DFT-HSE06 gives ordered Si0.5Ge0.5 (space group Imm2, no. 44) a theoretical Eg of 0.8 eV. Experimentally, Si0.5Ge0.5 (alloy, amorphous) has an optical gap of 1.45 eV (film, hydrogenated a-Si,Ge:H, about 50 at.% Ge, glow discharge, Tauc plot). DFT-HSE06 gives the (110) face of cubic Li2S (8.1 Å slab) a theoretical Eg (direct) of 4.541 eV. rev-vdW-DF2 gives the (110) face of fluorite-type CoSi2 (space group Fm-3m, no. 225) (7.5 Å slab) a theoretical Eg of 0.0 eV. DFT-r2SCAN predicts that the (001) face of NaCl-type BiLu (18.4 Å slab) has a theoretical Eg of 0.0 eV. Measurements on bulk BiLu (Fm-3m) find a band gap of 0 eV (metallic, no gap). DFT-PBE predicts that PbSnGe2 (space group P-4m2, no. 115) has a mean density of states in a window of roughly ±0.4 eV centred on EF of 0.154 states/eV per atom. HSE06@PBE gives the (100) surface of SiGeN2O (space group P21) (9.5 Å film) an ionization potential of 7.7 eV. PBE+D3(BJ) gives BiSbI6 (space group R3) a lowest zone-center optical phonon frequency (negative if imaginary) of 35.13 cm⁻¹. DFT-PBEsol gives a neutral Cd-on-Pb antisite defect in PbCdNa2 (space group F-43m, no. 216) (32-atom cell, μi = μi(pure element)) (remark: doubtful: it includes the strain energy of another functional's geometry) an energy of formation of 0.1 eV. DFT-PBEsol predicts that the (001) face of MnP-type CrP (space group Pnma, no. 62) (11.8 Å slab) (remark: doubtful) has an average nearest-neighbour interatomic distance of 2.278 Å, a film thickness measured between the outermost atomic centers of 10.88 Å and a closest atom–atom distance of 2.256 Å. DFT-PBEsol predicts that an In-on-Si substitution in BeZrSi (space group P6_3/mmc, no. 194) (sublattice concentration 1/8) has a substitution energy of 2.2 eV. WC gives a Se-on-Sb substitution (site 2 of 2) in Ga3AsSb2 (space group P3m1, no. 156) (sublattice concentration 1/8) a mean density of states in a window of roughly ±0.4 eV centred on EF of 0.117 states/eV per atom. PBE+D3(BJ) predicts that a 2D form of SnGeSSe3 (space group Cm, no. 8) (1-layer) has a conduction-band effective mass of 0.37 m_0.